Computed values

olivine-type Mg2GeSe4
functional: r2SCAN+D4
mean atomic volume: 23.7 Å3/atom

Rb2Cu2TiS4 (P42/mcm)
functional: r2SCAN0
enthalpy of formation: -1.33 eV atom⁻¹

B1 NaBr
functional: PET-OMAD, harmonic, on a structure that the potential relaxed and DFT didn't
remark: without LO-TO splitting
top zone-centre optical mode: 136 cm-1
experiment: NaBr (Fm-3m): highest zone-centre phonon = 135 cm⁻¹ (film, far-infrared transmission)

orthorhombic CuFe2S3
functional: r2SCANh
calculated E_gap: 1.58 eV

CdI2-type CoBr2
functional: vdW-DF3-opt2
elastic stiffness coefficient c33: 32.7 GPa
elastic stiffness coefficient c44: 8.1 GPa
elastic stiffness coefficient c66: 13.3 GPa

Ba2TiGe2O8 (Cmm2)
functional: HSE06 hybrid DFT
calculated E_gap: 5.62 eV

Tl4PbTe3 (I4/mcm)
functional: r2SCANh
enthalpy of formation: -0.43 eV atom⁻¹

CsHoZnTe3 (Cmcm)
functional: optB88-vdW
enthalpy of formation: -1.15 eV atom⁻¹

In(OH)3 (R-3)
functional: B3LYP
calculated minimum direct band gap: 4.85 eV
experiment: In(OH)3 (Im-3): band gap = 5.15 eV

α-YAl3
functional: r2SCAN meta-GGA
enthalpy of formation: -0.48 eV atom⁻¹
experiment: formation enthalpy = -186 kJ/mol, or -0.481 eV per atom (give or take 0.019, at 298 K, by high-temperature Calvet calorimetry)

VOCl (Pmmn)
functional: r2SCAN+rVV10
spin magnetic moment μS on the vanadium atom: 1.48 Bohr magnetons
experiment: ordered moment = 1.48 μB (orthorhombic, for V, 4 K)

α-Mg3Bi2 (P-3m1)
functional: r2SCAN+rVV10, at 300 K with vibrations
mean atomic volume: 28.1 Å3/atom